At the Ziman's formula (on r2SCAN's electron-phonon coupling, with PBEsol's spin-orbit correction) level, NiAuSn₂ (P-3m1) shows a phonon-limited TCR at room temperature (r2SCAN, including any SOC correction) of 0.349 % per K.
According to full matrix elements in PBEsol, on HSE06's bands, BaBi₂O₆ (P-31m) has a μn computed using full matrix elements of 50 cm2/V·s.
At the DFT (r2SCAN) level, the (20-1) facet of Pr₂Ni (C2/m) shows a workfunction of 3.10 eV.
According to r2SCAN, for the best-conducting or the mean polarisation, Pr3GeN (Pm-3m) (remark: above a zero of ε1 at 0.81 eV that is too damped to count) has a lowest plasmon energy for the electric field along the most conductive direction or averaged over directions of 7.94 eV.
At the DFT (r2SCAN) level, the (211) facet of Fe₃Ir (P4/mmm) shows a surface energy of 2.73 J/m2.
At the r2SCAN, by a search for non-collinear orders level, Ca₂MnIr₃ (R-3m) shows a total magnetization from a noncollinear calculation of 0.00 μB per formula unit.
At the DFT (r2SCAN) level, the (0001) facet of Y₄AlN₃ (P6₃/mmc) shows a surface energy of 1.63 J/m2.
According to DFT (r2SCAN), Mn₃Rh₁₃ (Amm2) has a formation energy of -0.16 eV per atom.
According to DFT (r2SCAN), TiNbTc₂ (Fm-3m) has a shear modulus G of 101 GPa and an elastic modulus of 265 GPa.
According to Ziman's formula (on r2SCAN's electron-phonon coupling, with PBEsol's spin-orbit correction), TiVSnC (P-3m1) has a phonon-limited TCR at room temperature (r2SCAN, including any SOC correction) of 0.417 % per K.
According to DFT (r2SCAN), SrBe₃O₄ (P-62c) has a r2SCAN Boltzmann-transport lattice thermal conductivity κl along the best-conducting direction at room temperature of 9.45 W m⁻¹ K⁻¹.
According to r2SCAN+rVV10, HgCdS₂ (P3m1) has a magnetization M of 0.00 μB per atom.
At the DFT (r2SCAN) level, Ba₄Ga₃Si (Amm2) (spin-orbit: if heavy) shows a lowest principal resistivity ρ_min at room temperature (phonon scattering only) of 244.00 uOhm cm, a resistivity anisotropy ρ_max/ρ_min of 2.81, an electrical resistivity due to phonon scattering at 77 K in the Ziman approximation, using r2SCAN with any correction for spin-orbit interaction of 69.17 uOhm cm, a phonon-limited TCR at room temperature (r2SCAN, including any SOC correction) of 0.342 % per K, a Drude relaxation time at room temperature (r2SCAN, with any spin-orbit correction) of 5.5 fs and a plasma frequency (r2SCAN, with any SOC correction) of 1.68 eV.
According to DFT (r2SCAN), the (11-20) facet of U₂Co₃Si (P6₃/mmc) has a surface energy of 2.38 J/m2.
At the r2SCAN+rVV10 level, SmInS₃ (Pmc2₁) shows a shear modulus G of 33 GPa and an elastic modulus of 86 GPa.
According to HSE06+D3, Sb₂TeS₂ (R3m) has a magnetization M of 0.00 μB per atom.
According to DFT (r2SCAN), Ir₇B₃ (P6₃mc) has a magnetization M of 0.00 μB per atom.
According to DFT (r2SCAN), Y12Co6Bi (Im-3) has a bulk modulus B0 of 55 GPa.
According to Eliashberg theory (on r2SCAN's linear response, with PBEsol's spin-orbit correction), Zr₃SnO (Cmcm) has a r2SCAN electronic specific heat coefficient γ, including any spin-orbit correction of 10.70 mJ/(mol K²), an anisotropic Eliashberg Tc with the r2SCAN functional (incl. SOC correction, if any) of 3.8 K, an EPC constant λ of 0.63, a superconducting Tc within the isotropic approximation to Eliashberg theory of 3.4 K, a r2SCAN Fermi-surface spread of the superconducting gap Δk, including any spin-orbit correction of 50 % and a London magnetic penetration depth of the defect-free crystal (r2SCAN plus any SOC correction) of 82 nm.
According to DFT (r2SCAN), AgZn₂InS₄ (I-42m) has a lattice thermal conductivity along the a axis at room temperature from the Boltzmann transport equation with r2SCAN of 3.88 W m⁻¹ K⁻¹, a lattice thermal cond. κ_latt ∥ b (T = 300 K, r2SCAN, Boltzmann eq.) of 3.88 W m⁻¹ K⁻¹, a lattice thermal conductivity κL in the c direction at room temperature from the phonon BTE with the r2SCAN functional of 3.54 W m⁻¹ K⁻¹, a r2SCAN BTE mean free path Λ50 at 50% thermal conductivity accumulation at room temperature of 59.2 nm, a directionally averaged lattice thermal conductivity κl at room temperature for a monoisotopic composition (Peierls–Boltzmann equation, r2SCAN) of 3.81 W m⁻¹ K⁻¹ and a r2SCAN BTE 4ph share of heat-carrying phonon scattering at room temperature of 26.4 %.
At the r2SCAN+rVV10 level, Ca₂CuZn₂P₃ (P6₃/mmc) shows a cell volume per atom of 18.5 Å3/atom. As measured, Ca2CuZn2P3 (P63/mmc) has a volume of 19.04 Å³/atom (diffraction).
According to r2SCAN+rVV10, the (100) surface of CsHg3Bi (Cmcm) has a surface energy of 0.46 J/m2.
According to hybrid DFT (HSE06), In₄Te₃ (Pnnm) has a calculated bandgap of 0.52 eV. In experiments on it, the band gap is 0.48 eV.
At the r2SCAN, from the optical spectrum level, V₂Fe₃Si (I4₁/amd) shows a Drude plasma frequency of 2.96 eV.